First-principles data

SCAN run on A15 AlMo₃ (space group Pm3̄n, No. 223) finished: lattice constant a = 4.933 Å; vs experiment: a = 4.95 Å (A15)
PBE0 run on AlCr₂C MAX phase (space group P6₃/mmc, No. 194) finished: lattice constant a = 2.861 Å, lattice constant c = 12.966 Å; vs experiment: a = 2.86, c = 12.8 Å
revPBE+D3 run on Cr₂Ba₃O₈ (space group R3̄m, No. 166) finished: lattice constant a = 5.771 Å, lattice constant c = 21.402 Å; vs experiment: a = 5.757, c = 21.388 Å (diffraction)
vdW-DF-cx run on orthorhombic Sb₂Se₃ (space group Pnma, No. 62) finished: lattice constant a = 11.736 Å, lattice constant b = 3.994 Å, lattice constant c = 11.387 Å; vs experiment: a = 11.68, b = 3.98, c = 11.58 Å (diffraction, on the paper's own axes)
DFT-PBEsol run on orthorhombic IrV finished: lattice constant a = 5.764 Å, lattice constant b = 6.671 Å, lattice constant c = 2.780 Å; vs experiment: a = 5.791, b = 6.756, c = 2.796 Å (diffraction, on the paper's own axes)
AM05 run on VCu₂RbS₄ (space group Ama2, No. 40) finished: lattice constant a = 7.417 Å, lattice constant b = 18.523 Å, lattice constant c = 5.355 Å; vs experiment: a = 7.382, b = 18.187, c = 5.413 Å (293 K, diffraction, on the paper's own axes)
rev-vdW-DF2 run on ZrLi₂F₆ (space group P3̄1m, No. 162) finished: lattice constant a = 4.994 Å, lattice constant c = 4.666 Å; vs experiment: a = 4.98, c = 4.66 Å (diffraction)
rev-vdW-DF2 run on alpha-ThSi2-type LaSi₂ finished: lattice constant a = 4.319 Å, lattice constant c = 13.862 Å; vs experiment: a = 4.31, c = 13.8 Å (β, α-ThSi2 type)
DFT-r2SCAN run on rock-salt NaCl (space group Fm-3m) finished: lattice constant a = 5.619 Å; vs experiment: a = 5.628 Å (rock salt, native rock salt, trace KCl)
RPBE run on A15 AlNb₃ finished: lattice constant a = 5.227 Å; vs experiment: a = 5.187 Å (Cr3Si type)
DFT-PBE run on wurtz-stannite GaCd₂AgS₄ finished: lattice constant a = 8.233 Å, lattice constant b = 7.001 Å, lattice constant c = 6.688 Å; vs experiment: a = 8.139, b = 6.939, c = 6.601 Å (293 K, diffraction, on the paper's own axes)
B3LYP run on Rb₂CO₃ (space group P2₁/c, No. 14) finished: lattice constant a = 5.972 Å, lattice constant b = 10.164 Å, lattice constant c = 7.703 Å, cell angle β = 94.56 degrees